Calculated properties

| Formula | Space group | Method | V/N [Å3/atom] | experiment |
|---|---|---|---|---|
| tetragonal WVB2 | I41md | r2SCAN | 9.7 | - |
| SrY2NiO5 | Pna21 | r2SCAN+U | 13.2 | - |
| tetragonal Al2FeGe | I4mm | r2SCAN | 16.7 | - |
| orthorhombic VInO3 | Pnma | r2SCAN+U | 10.9 | - |
| monoclinic ZnSrTe2 | Cc | r2SCAN | 33.2 | - |
| Mg3Zn2O5 | Cmc21 | r2SCAN | 11.8 | - |
| tetragonal AuLaSb2 | P4/nmm | r2SCAN+rVV10 | 26.1 | volume 25.66 Å³/atom (diffraction) |
| cubic WBa3O6 | Fm-3m | r2SCAN | 17.3 | - |
| monoclinic RhSc2O5 | C2/c | r2SCAN | 11.2 | - |
| triclinic VBSeS3 | P-1 | r2SCAN+rVV10 | 19.8 | - |
| tetragonal SnBaNa2Te4 | I-42m | r2SCAN+rVV10 | 36.3 | - |
| monoclinic Au5BO4 | C2 | r2SCAN | 14.5 | - |